DFT results

| Formula | Space group | System | Theory | Remark | Result | observed |
|---|---|---|---|---|---|---|
| CaGeSeO<sub>6</sub> | P312 | (11-20) slab, thickness t = 7.3 Å | r²SCAN | - | ionization potential 7.41 eV | - |
| CaPdNiAl<sub>5</sub> | Imm2 | - | HSE06 | - | density of states within about 0.4 eV of the Fermi level 0.277 states/eV per atom | - |
| Mg<sub>8</sub>N<sub>4</sub>HF<sub>3</sub> | R-3m | - | HSE06 | - | median energy of the optical transitions 9.019 eV | - |
| YAl<sub>2</sub>In<sub>3</sub>Te<sub>6</sub> | C2/m | - | PET-OMAD-S (machine-learned potential) | - | bulk modulus 36 GPa | - |
| Pt<sub>2</sub>NiCuAl<sub>6</sub> | P3m1 | (11-20) slab, thickness t = 4.1 Å | r²SCAN | - | surface energy 1.57 J/m² | - |
| NaMg<sub>2</sub>AlS<sub>4</sub> | I-42m | neutral Na vacancy (V<sub>Na</sub>), 64-atom supercell, elemental reference states | PET-OMat-S (machine-learned potential) | - | formation energy 2.34 eV | - |
| KMg<sub>2</sub>Zn<sub>2</sub>Bi<sub>3</sub> | R-3m | - | GGA-PBEsol | - | volume 29.7 Å³ per atom | - |
| CaPtSi | P2<sub>1</sub>/c | - | GGA-PBEsol | - | formation energy -0.98 eV per atom | - |
| Cr | Pm-3n | - | r2SCAN+rVV10 | - | density of states within about 0.4 eV of the Fermi level 0.722 states/eV per atom | - |
| Ni<sub>2</sub>B | I4/mcm | Hf on the Ni site (Hf<sub>Ni</sub>), substituted fraction x = 1/16 | GGA-PBEsol | - | substitution energy 0.07 eV | - |
| SrMn2F6 | P-31m | (10-11) surface, 3.5 Å film | HISS | - | theoretical band gap 5.47 eV | - |
| alpha-NiMoO4 | C2/m | Na substituting for Mo (site 2 of 2), 1 in 4 | HSE06 | - | theoretical widest gap near the Fermi level 2.290 eV; theoretical gap between filled and empty levels 2.290 eV; net spin moment of the cell 7 μB; largest spin moment on one atom 1.739 μB | undoped NiMoO4 (monoclinic alpha-NiMoO4, C2/m): band gap = 2.35 eV (powder, UV-Vis absorption) |
| ScNbO<sub>4</sub> | C2/m | (100) slab, thickness t = 12.3 Å | HSE06 | - | mean distance to the nearest neighbour 1.922 Å; distance between the film's outermost nuclei 10.82 Å; shortest distance between two atoms 1.785 Å | - |
| TiNb<sub>2</sub>WAl<sub>12</sub> | Cmm2 | neutral C in an interstitial position (C<sub>i</sub>), 48-site supercell | optB86b-vdW | - | density of states within about 0.4 eV of the Fermi level 0.235 states/eV per atom | - |
| TiCuAl2 | R-3m | (11-20) surface, 5.6 Å film | r²SCAN | - | work function 3.91 eV | - |
| Mg<sub>2</sub>Ni<sub>3</sub>O<sub>8</sub> | C2/m | N on the O site (N<sub>O</sub>) (next to 1 Mg and 2 Ni), substituted fraction x = 1/16 | r²SCAN | - | theoretical widest gap near the Fermi level 1.145 eV; theoretical gap between filled and empty levels 1.145 eV | - |
| Ta<sub>8</sub>Au | C2/m | - | HSE06 | - | density of states within about 0.4 eV of the Fermi level 0.636 states/eV per atom | - |
| Bi4As2S3 | P-3m1 | neutral As-on-Bi antisite (3-fold site), 36-atom cell | TASK | - | theoretical widest gap near the Fermi level 1.360 eV; theoretical gap between filled and empty levels 1.360 eV | - |
| MgIr<sub>4</sub> | I4/m | (110) slab, thickness t = 12.9 Å | r²SCAN | - | surface energy 3.18 J/m² | - |
| Ca<sub>2</sub>PtAu | Fm-3m | neutral antisite Au on the Pt sublattice (Au<sub>Pt</sub>), 32-site supercell | r2SCAN+D3(BJ)-ATM | - | density of states within about 0.4 eV of the Fermi level 0.458 states/eV per atom | - |
| Ba2OsInO6 | Fm-3m | neutral In vacancy, 40-atom cell | HSE06 | not the ground state; doubtful | theoretical widest gap near the Fermi level 1.453 eV; theoretical gap between filled and empty levels 1.453 eV; net spin moment of the cell 3 μB; largest spin moment on one atom 2.163 μB | - |
| Y<sub>2</sub>Pd<sub>6</sub>B | R-3m | (10-11) slab, thickness t = 9.7 Å | r²SCAN | - | mean distance to the nearest neighbour 2.290 Å; distance between the film's outermost nuclei 7.365 Å; shortest distance between two atoms 2.073 Å | - |
| Zn5SeTe4 | Cm | - | BEEF-vdW | doubtful: it includes the strain energy of another functional's geometry | formation energy -0.50 eV per atom | - |
| PtSeTe | C2/m | (010) slab, thickness t = 8.0 Å | mBEEF | - | theoretical band gap 0.00 eV | - |
| Ti4Mo3 | R-3m | - | EAM (force field) | - | bulk modulus 149 GPa | - |
| TaMo<sub>5</sub> | P-3m1 | (11-20) slab, thickness t = 8.9 Å | HSE06 | doubtful | density of states within about 0.2 eV of the Fermi level 0.535 states/eV per atom | - |
| Pd6CuAs | C2/m | Zn substituting for Cu, 1 in 4 | GGA-PBEsol | - | density of states within about 0.4 eV of the Fermi level 0.695 states/eV per atom | - |
| Ta<sub>2</sub>Ti<sub>3</sub>Ru<sub>7</sub> | P3m1 | - | r²SCAN | - | formation energy -0.26 eV per atom | - |
| La<sub>2</sub>Sc<sub>2</sub>Ge<sub>2</sub>N | I4/mmm | - | BEEF-vdW | doubtful: the average over energy may be far from the value at the Fermi level itself, and can even change the other way | density of states within about 0.4 eV of the Fermi level 0.689 states/eV per atom | - |
| Lu<sub>5</sub>ScIrO<sub>12</sub> | P1 | - | GGA-PBEsol | - | longitudinal speed of sound in a polycrystal 5.275 km/s; transverse speed of sound in a polycrystal 2.790 km/s; elastic Debye temperature 401.6 K | - |
| Heusler Co<sub>2</sub>FeSi | - | Li on the Fe site (Li<sub>Fe</sub>), substituted fraction x = 1/8 | PBEsol+DMFT | - | largest lasting moment of a d shell in the paramagnet 2.547 μB; largest instantaneous moment of a d shell 2.750 μB | - |
| PbSnS2 | P21/c | sheet, 1 layer | HSE06 | - | ionization potential 4.86 eV | - |